WMo2ReS8 [No. 156] (+2.25% (0001) biaxial strain) was studied in PBE+D3(BJ), where its net magnetization equals 0.0 μB per atom. Within r2SCAN meta-GGA, MgCu2-type CaAl2 is found to have a N(E) within ~0.2 eV of E_F of 0.419 states/eV per atom, a Hill shear modulus of 46.75 GPa, a Hill-averaged Young's modulus of 111.5 GPa, an elastic constant C11 of 122.1 GPa, an elastic constant C12 of 29.57 GPa and an elastic constant C44 of 47.09 GPa. When it is measured, the Young's modulus is 85.5 GPa (nanoindentation) and the C11 is 97 GPa. Within PBE+D3(BJ)+SOC, cubic SrF2 [No. 225] (+1% (110) biaxial strain) is found to have an atomic volume of 16 Å3/atom. In the lab, unstrained SrF2 (Fm-3m) shows a volume of 16.26 Å³/atom (diffraction). MgCd4ZnS6 [No. 156] (+1.2% (10-10) biaxial strain) was studied in GLLB-SC, where its directional harmonic mean hole mass ⟨1/m_h*⟩⁻¹ equals 0.582 m0. Within DFT (PBE), ZnSc2TiO6 [R3] is found to have a directional harmonic mean hole mass ⟨1/m_h*⟩⁻¹ of 1.629 m0. Within DFT (PBEsol), Sr2TiZrO6 [P4/mmm] (on the lattice of Ca2TiZrO6) (remark: doubtful) is found to have a directional harmonic mean hole mass ⟨1/m_h*⟩⁻¹ of 1.248 m0. Within PET-OMat-S (machine-learned potential), ordered Hf0.4Ti0.6N [No. 166] is found to have an atomic volume of 11 Å3/atom. Within DFT (PBE), HfSnO4 [No. 11] is found to have a m_e* of 0.38 m0. A 2D slab of ordered MoS1.5Se0.5 (uniaxially strained by +0.75% along a shortest lattice vector) was studied in DFT (PBEsol) (remark: doubtful), where its electron affinity (EA) equals 3.9 eV. Within PBE0@PBE, zinc-blende AlAs [F-43m] (+0.8% biaxial strain in the (110) plane) is found to have a calculated direct gap E_g,dir of 3.290 eV. When unstrained AlAs (F-43m) is measured, the smallest direct gap is 3.13 eV (Γ point). Within MACE-MPA-0 (machine-learned potential), 4H-SiC [P63mc] (+1.5% biaxial strain in the (0001) plane) is found to have an E_strain of 8.405 meV per atom and a mean biaxial stress (tension positive) of 8.302 GPa. Within DFT-LDA, ScAlB2N4 [No. 1] (ordered P1 structure with 67% unlike-atom pairs) (remark: doubtful: it includes the strain energy of another functional's geometry) is found to have a ΔE_f of -1.6 eV atom⁻¹.